compound & space group & experiment & functional & calculated band gap [eV] \\
\hline
tetragonal TaTe4 & P4/mcc & band gap = 0 eV (metallic, no gap) & revTPSS & 0.00 \\